{"compound": "Sr2Bi2O5", "space_group": "Pnma", "method": "PBE", "lattice parameter along the a axis [angstrom]": 14.708, "b-axis lattice constant [angstrom]": 6.229, "unit-cell parameter c [angstrom]": 7.747, "measured": "a = 14.307 Å (powder XRD, on the paper's own axes)"}
{"compound": "Pb4V2O21Se6", "space_group": "Fdd2", "method": "PBE", "lattice parameter along the a axis [angstrom]": 12.357, "b-axis lattice constant [angstrom]": 26.095, "unit-cell parameter c [angstrom]": 13.603, "measured": "a = 12.215, b = 25.029 Å (single crystal, 296 K, single-crystal X-ray diffraction, on the paper's own axes)"}
{"compound": "body-centered tetragonal In", "method": "AM05", "lattice parameter along the a axis [angstrom]": 3.191, "unit-cell parameter c [angstrom]": 5.025, "measured": "a = 3.25, c = 4.95 Å (tetragonal, 298 K)"}
{"compound": "alpha-Ta", "method": "LAK", "lattice parameter along the a axis [angstrom]": 3.356, "measured": "a = 3.3 Å (bcc, bulk)"}